ZrTi3S7Se (space group P3m1) (on the lattice of ZrSn3S7Se) was studied in HISS, where its theoretical minimum direct band gap equals 1.171 eV. Within WC, LiAuH₂ (space group R3̄m, rhombohedral) (+3% uniaxial strain along [0001]) (remark: doubtful: the gap is so narrow that the bands may be crossed or inverted) is found to have a theoretical minimum direct band gap of 0.277 eV. Within r2SCAN+SOC, orthorhombic lanthanum scandate (+0.8% biaxial strain in the (001) plane) is found to have a theoretical minimum direct band gap of 4.504 eV. In the lab, unstrained LaScO3 (Pnma) shows a band gap of 6.0 eV (onset of optical conductivity). PbCdSn2Te4 (space group C2/m) was studied in HSE, where its theoretical minimum direct band gap equals 1.052 eV. Within evGW0@r2SCAN, ScGa₂AlN₄ (space group Amm2, orthorhombic) (+1.5% uniaxial strain along [100], other dimensions held) is found to have a theoretical minimum direct band gap of 4.119 eV. KH₂I (space group P2₁/m, monoclinic) was studied in SCAN+rVV10, where its theoretical minimum direct band gap equals 5.024 eV. Within PBE0, TePBr (space group P3m1) is found to have a theoretical minimum direct band gap of 2.031 eV. Within mTASK, Rb₂I₂BrCl (space group Cm, monoclinic) (+2.25% shear strain between [001] and [010]) is found to have a theoretical minimum direct band gap of 3.055 eV.